First-principles data

Crystal & Space group & System & Theory & Theoretical E_gap [eV] & expt. \\
\hline
wurtzite BP & P63mc & +2% uniaxial strain along [11-20] & GW (G₀W₀@HSE06) & 1.73 & unstrained BP (F-43m): band gap = 2.0 eV (300 K) \\
CsIrTe₂ & P6₃/mmc, hexagonal & - & WC & 0.80 & - \\
PdAuPtSn2 & P3m1 & - & HSE06 & 0.00 & - \\
In2PbBr6 & R3 & - & PBEsol & 1.73 & - \\